DFT results

[Boltzmann equation in r2SCAN] B9CaCrNa2P15Re2 [Cm], temperature: 300: mean lattice thermal conductivity at 300 K by the Boltzmann equation in r2SCAN = 17.73 W/(m K), lattice thermal conductivity in r2SCAN at 300 K in the worst direction = 4.55 W/(m K), ratio of the lattice thermal conductivity in r2SCAN at 300 K in the best direction to that in the worst = 5.4, mean width of the phonons, as a share of their frequency, in r2SCAN at 300 K = 0.4 %, share of the lattice thermal conductivity that is tunnelling between modes at 300 K by the Boltzmann equation in r2SCAN = 2.26 %
[r²SCAN] BaGaLiMgS4 [I-4]: formation energy = -1.61 eV per atom
[r²SCAN] MoB [I41/amd], (001) surface: work function = 4.59 eV
[HSE06] delafossite CuFeO2 [R-3m], temperature: 300 (remark: without scattering by spins): lattice thermal conductivity in its best direction at 300 K by the Boltzmann equation in HSE06 = 36.07 W/(m K), mean lattice thermal conductivity with one isotope of each element at 300 K by the Boltzmann equation in HSE06 = 24.29 W/(m K), lattice thermal conductivity along a at 300 K by the Boltzmann equation in HSE06 = 17.87 W/(m K), lattice thermal conductivity along b at 300 K by the Boltzmann equation in HSE06 = 17.87 W/(m K), lattice thermal conductivity along c at 300 K by the Boltzmann equation in HSE06 = 36.07 W/(m K); vs observed: thermal conductivity = 6 W/(m K) (304 K), thermal conductivity = 8.6 W/(m K) (301 K)